Computed values

Zr2SSe3, two-dimensional structure, in the Mo2SSe3 lattice; DFT-PBEsol (remark: doubtful); average DOS within approximately ±0.2 eV of the Fermi level: 0.545 states/eV per atom
Sn2Cd3Pt3 in Pm, +3% uniaxial deformation along [001]; DFT-PBEsol; average DOS within approximately ±0.2 eV of the Fermi level: 0.337 states/eV per atom; E_strained − E_unstrained: 0.825 meV/atom; uniaxial stress (tension positive): 0.770 GPa
GaSb in F-43m, on the lattice of GaBi; DFT-PBE; Voigt–Reuss–Hill shear modulus: 24.38 GPa; VRH Young's modulus: 55.17 GPa; elastic tensor component C11: 50.20 GPa; elastic tensor component C12: 12.32 GPa; elastic tensor component C44: 28.87 GPa; Poisson's ratio (Voigt–Reuss–Hill average): 0.131; vs experimental value: unstrained GaSb (F-43m): C11 = 87 GPa (single crystal), C12 = 40.33 GPa (298 K, ultrasonic wave velocities), C44 = 43.4 GPa; unstrained GaSb (cubic, F-43m): Young's modulus = 76 GPa (298 K); unstrained GaSb (zincblende, F-43m): shear modulus = 35.4 GPa (isotropic polycrystal average), Poisson's ratio = 0.31
HfZr2SiO8 in I-4; MACE-MPA-0+D3(BJ) (machine-learned potential) (remark: without LO-TO splitting); highest-frequency Γ mode without LO–TO splitting: 783 1/cm
SnZnO2 in P4mm; r2SCAN+D3(BJ); E_f: -1.3 eV/atom
Mo2Si5C7 in R3m; DFT-PBEsol; cell volume per atom: 11 Å^3/atom
RuHfSr2O6 in P4/mcc; MACE-MPA-0 (machine-learned potential); cell volume per atom: 13 Å^3/atom
CdHgSTe in R3m, (10-10) plane strained biaxially by -0.75%; DFT-PBEsol; out-of-plane strain ε⊥ for the (10-10) orientation: 0.853 %
WC-type NbN, under an applied pressure of 12 GPa; DFT-PBEsol (remark: without LO-TO splitting); highest-frequency Γ mode without LO–TO splitting: 589 1/cm
Pt2Co3Fe5 in P4/mmm; MS2; net magnetization: 2.1 μB/atom
SnFe2PbO6 in R3; DFT-PBE; frequency of the lowest Γ-point optical mode (negative values denote imaginary frequencies): 87.52 1/cm
NbVO4 in Cmmm; DFT-PBEsol; unit cell dimension a: 6.568 angstrom; length of lattice vector b: 6.661 angstrom; c-axis length: 2.954 angstrom; crystal density: 5.341 g/cm^3; average nearest-neighbor distance ⟨dNN⟩: 1.972 angstrom; shortest V–neighbor distance in the first coordination shell: 1.962 angstrom
Ga3InO6 in R3; DFT-PBE; CBM effective mass: 0.18 m_0
VSe2 in Imma; DFT-PBEsol; theoretical E_gap: 0.0 eV
Sn2GeTe3 in P-3m1, -2% biaxial strain in the (11-20) plane; DFT (r2SCAN) (remark: doubtful); E_strained − E_unstrained: 7.614 meV/atom
OsCo in Pm-3m, on the lattice of FeCo; DFT-PBEsol; largest local spin magnetic moment μ_spin: 0.972 μB
Sc2O3 in C2/m, -3.6% uniaxial strain along [001]; DFT-PBEsol; cell volume per atom: 12 Å^3/atom; vs experimental value: unstrained Sc2O3 (Ia-3): volume = 11.92 Å³/atom (diffraction)
ScGe2InTe5 in P3m1, under an applied pressure of 4 GPa; rev-vdW-DF2; volumetric strain: -8.708 %
NbTi2TaC4 in Pmmm, at 16 GPa; DFT-PBE; average DOS within approximately ±0.2 eV of the Fermi level: 0.386 states/eV per atom
SnAlBa in P-6m2; PET-MAD-S 1.6 (machine-learned potential); cell volume per atom: 32 Å^3/atom
AlGa2NAs2 in Imm2; PW91; cell volume per atom: 19 Å^3/atom
InCu2Au2Sb in I4mm; DFT-PBEsol; product of resistivity and electron mean free path along the c direction: 27.59 10⁻¹⁶ Ω m²
MoNbN2 in P-6m2; SevenNet-0 (machine-learned potential); E_f: -0.6 eV/atom
Zn2AgAuLi2 in P-6m2; SevenNet-l3i5 (machine-learned potential); frequency of the lowest Γ-point optical mode (negative values denote imaginary frequencies): -35.90 1/cm